We ran diffusion Monte Carlo on cohesion (with LDA's fixed nodes, against r2SCAN) on LiSrAsO4 (P61) and found that its ΔE_coh (DMC − DFT) is 0.02 eV/atom.
When Na2TaH6 (P-62m) is calculated with r²SCAN, the compression modulus is 52 GPa.
Experimentally, Br6Cs2Te (Fm-3m) has an optical gap of 2.68 eV (powder, UV-visible absorption). We ran r2SCAN+rVV10 on vacancy-ordered double perovskite Br6Cs2Te and found that its calculated bandgap energy is 2.10 eV.
When CoIr5(111) surface (Cmmm) is calculated with r²SCAN, the specific surface energy is 2.78 J/m2.
When ordered AlSb0.5P0.5(110) surface (I-42d) is calculated with r²SCAN, the specific surface energy is 0.79 J/m2.
We ran r2SCAN+rVV10 on Se8TaZr3 (R-3m) and found that its enthalpy of formation is -1.38 eV/atom.
When Dy2Sn2O7 (Fd-3m) is calculated with HSE06 (remark: 4f moments left out), the total magnetic moment per atom is 0.00 Bohr magnetons per atom.
We ran r2SCAN+rVV10 on L10 GaTi (P4/mmm) and found that its volume per atom is 15.3 Å^3/atom.